| Formula | Space group | Case | Functional | Remark | Result | experiment |
|---|---|---|---|---|---|---|
| InBAl2P4 | No. 6 | on the lattice of InBAl2As4 | PBE0 | - | calculated band gap 2.33 eV | - |
| ZrSi2N4 | R3m | +2.4% biaxial strain in the (0001) plane | GGA-PBEsol | - | energy relative to the unstrained cell 11.84 meV/atom; mean in-plane stress, positive in tension 6.431 GPa | - |
| HfTi3O8 | No. 21 | - | LDA | - | volume 11.7 Å³ per atom | - |
| NbWReS6 | - | two-dimensional crystal | GGA-PBE | - | calculated band gap 1.30 eV | - |
| HfZrSn2Se8 | - | sheet, -1.2% uniaxial strain along a shortest lattice vector | GGA-PBEsol | - | lattice constant a 7.386 Å; lattice constant b 13.31 Å; mean distance to the nearest neighbour 2.669 Å; height between the outermost atoms 3.194 Å; shortest distance from Hf to its first shell of neighbours 2.651 Å; longest distance from Hf to its first shell of neighbours 2.696 Å | - |
| MnSiO4 | No. 65 | -0.5% biaxial strain in the (001) plane | GGA-PBE | - | largest spin moment on one atom 2.567 μB; energy relative to the unstrained cell 0.761 meV/atom; mean in-plane stress, positive in tension -2.329 GPa | - |
| MoS2 | - | two-dimensional crystal, -0.5% biaxial strain in its plane | GGA-PBEsol | - | work function 5.71 eV | - |
| CoIrNi2Ge4 | No. 6 | - | MACE-MPA-0 (machine-learned potential) | - | lowest optical phonon at the zone centre (negative if imaginary) 88.28 cm⁻¹ | - |
| CrTiCN | No. 160 | -3% biaxial strain in the (0001) plane, other dimensions held | optB88-vdW | doubtful | largest spin moment on one atom 0.835 μB | - |
| rock-salt TiC | No. 225 | at 4 GPa | LDA | without LO-TO splitting | highest zone-center phonon 566 cm⁻¹ | - |
| ScMn6Ge6 | No. 191 | +2% uniaxial strain along [1-100] | GGA-PBE | - | lattice constant a 5.195 Å; lattice constant c 8.072 Å; density 7.219 g/cm³; mean distance to the nearest neighbour 2.538 Å; shortest distance from Ge to its first shell of neighbours 2.501 Å; longest distance from Ge to its first shell of neighbours 2.734 Å | unstrained ScMn6Ge6 (P6/mmm): a = 5.168, c = 8.09 Å (1.5 K, neutron powder diffraction) |
| CdHg3S4 | No. 156 | - | Stillinger-Weber (force field) | - | volume 25.1 Å³ per atom | - |
| Au3Ag2Sn | No. 12 | -1.5% biaxial strain in the (001) plane | GGA-PBE | - | calculated band gap 0.00 eV | - |
| Ge3Si3N8 | No. 174 | -3% uniaxial strain along [11-20] | PET-MAD-S 1.6+D3(BJ) (machine-learned potential) | - | energy relative to the unstrained cell 8.626 meV/atom; uniaxial stress, positive in tension -7.950 GPa | - |
| K2RbBiI6 | Fm-3m | - | SevenNet-0 (machine-learned potential) | - | lowest optical phonon at the zone centre (negative if imaginary) -28.47 cm⁻¹ | - |
| NaBiSe2 | R-3m | on the lattice of AgBiSe2 | GGA-PBE | - | mean distance to the nearest neighbour 2.933 Å; mean distance from the Na site to its 6 nearest neighbours 2.931 Å | - |